Simulation summary

PbSb2O6-type SrSb2O6 (space group P-31m) was studied in DD-r2SCANH with spin-orbit coupling, where its bandgap difference (lowest direct − fundamental, DD-r2SCANH) equals 0.19 eV.

Within r2SCAN+U, FeF3 (space group C2) is found to have a largest local moment of 4.07 μB, a magnetic polarization J of 0.21 T and an energy of the lowest non-ferromagnetic order relative to the ferromagnetic state of -122.3 meV per magnetic atom. In experiments on FeF3 (Fd-3m), the ordered moment is 3.32 μB (for Fe, by neutron scattering). In experiments on FeF3 (R-3c), the saturation magnetisation is 0.00402 T (300 K, weak ferromagnetic moment).

Within r2SCAN, tetragonal Mn2 Mo1 N4 Na2 (space group I-42m, tetragonal) is found to have an enthalpy of formation of -0.41 eV per atom.

rhombohedral As1 P1 U2 (space group R-3m, rhombohedral) was studied in PBE, where its ρ equals 10.60 g/cm³, its energy above the convex hull of competing phases equals -1 meV/atom, its cohesive energy of the solid equals 5.61 eV per atom and its density of states at the Fermi energy equals 1.81 per eV per atom.

Within HSE06, Ni2In-type barium fluoride is found to have an enthalpy of formation of -3.91 eV per atom. Experiment gives BaF2 (Fm-3m) a formation enthalpy of -1200 kJ/mol (298 K).

Within r2SCAN+rVV10, orthorhombic cesium hydroxide (space group Cmc2_1, orthorhombic) is found to have a volume per atom of 17.8 Å^3/atom.

cubic Au1 Ba2 (space group Fm-3m, cubic) was studied in r2SCAN+rVV10, where its volume per atom equals 40.4 Å^3/atom.

Within PBE, Heusler Ni2ZrIn (space group Fm-3m, cubic) is found to have a ρ of 8.50 g/cm³, a cohesive energy of the solid of 4.93 eV per atom and a density of states at the Fermi energy of 0.86 per eV per atom.

tetragonal O12 P4 Sr1 Tl2 (space group I-4, tetragonal) was studied in r2SCAN, where its magnetization M equals 0.00 μB per atom.

Within r2SCAN+rVV10, orthorhombic Cu3 O5 Sr2 (space group Cmmm, orthorhombic) is found to have a magnetization M of 0.00 μB per atom.

Na3GeO3 (space group R-3) was studied in HSE06, where its calculated direct band gap equals 4.15 eV.

orthorhombic Cs1 La1 Te3 Yb1 (space group Cmcm, orthorhombic) was studied in PBE, where its enthalpy of formation equals -1.38 eV per atom.

triclinic Br6 Pd1 Se2 (space group P-1, triclinic) was studied in HSE06, where its calculated direct band gap equals 2.35 eV.

triclinic K4 O3 Pb1 (space group P-1, triclinic) was studied in PBEsol, where its magnetization M equals 0.00 μB per atom.

Within r2SCAN, tetragonal Ac1 K1 O8 S2 (space group P-42m, tetragonal) is found to have a volume per atom of 15.2 Å^3/atom.

A-site-ordered perovskite LaCu3Ru4O12 was studied in r2SCAN, where its magnetization M equals 0.20 μB per atom.

RbInO2 (space group R-3m) was studied in r2SCAN, where its ρ equals 6.22 g/cm³ and its cohesive energy of the solid equals 3.94 eV per atom.

tetragonal As2 Cu1 Tm1 (space group P4/nmm, tetragonal) was studied in r2SCAN, where its enthalpy of formation equals -0.91 eV per atom.

Within r2SCAN, monoclinic thallium(I) molybdate (space group C2, monoclinic) is found to have a magnetization M of 0.00 μB per atom.

Within r2SCAN, Li2EuBO4 (space group I-42m) is found to have a ρ of 5.42 g/cm³, an energy above the convex hull of competing phases of 94 meV/atom and a cohesive energy of the solid of 5.46 eV per atom.

monoclinic K1 P2 S7 V1 (space group C2, monoclinic) was studied in PBE, where its volume per atom equals 25.4 Å^3/atom. In the lab, it shows a volume of 23.32 Å³/atom (diffraction).

hexagonal Cu1 Sb1 Sr1 (space group P6_3/mmc, hexagonal) (compare: mixture) was studied in LDA against the same mixture, where its LDA energy relative to the mixture of competing phases equals -60 meV/atom.

Within PBE, cubic Ir2 Mn1 Si1 (space group Fm-3m, cubic) is found to have a magnetization M of 1.25 μB per atom.

Within an optimally tuned hybrid with spin-orbit coupling, monoclinic cesium tetrachloroaurate(III) (space group C2/c, monoclinic) is found to have a calculated bandgap of 4.53 eV.